First-principles data

PBE0 gives MnGeF4 [C2/c, no. 15] a calculated band-gap energy of 5.11 eV.
r2SCAN-L gives barium orthosilicate [P21/m, no. 11] (-2.4% biaxial strain parallel to (100)) a calculated band-gap energy of 4.79 eV.
mBEEF gives SiH2F2 [C2/c, no. 15] a calculated band-gap energy of 7.28 eV.
MS0 gives ScTi4Al5 [P4/mmm, no. 123] a calculated band-gap energy of 0.00 eV.
M06-HF predicts that La2NTeF [C2/m] has a calculated band-gap energy of 7.19 eV.
HSEsol gives Li2CaPH [Cmcm, no. 63] (using the Li2SrPH cell parameters) a calculated band-gap energy of 1.77 eV.
GGA-PBEsol gives La2Rh3Al [R-3m, no. 166] a calculated band-gap energy of 0.00 eV.
HSE gives Sc6AsS4 [Cmcm, no. 63] a calculated band-gap energy of 0.00 eV.
r²SCAN predicts that ordered PbCdSe0.5Te1.5 [Pmm2, no. 25] (remark: doubtful: the gap is so narrow that the bands may be crossed or inverted) has a calculated band-gap energy of 0.06 eV.
GGA-PBEsol gives TiV3O8 [Pm, no. 6] (strained +1.2% in shear between [100] and [010]) a calculated band-gap energy of 0.00 eV.
HSE03 gives NaSrLaBr6 [P3] a calculated band-gap energy of 4.94 eV.
Experiment gives Ba0.25Sr0.75TiO3 (alloy, Pm-3m) a band gap of 3.4 eV (film, UV-vis spectrophotometry). HSE gives ordered Ba0.25Sr0.75TiO3 [Amm2, no. 38] a calculated band-gap energy of 3.23 eV.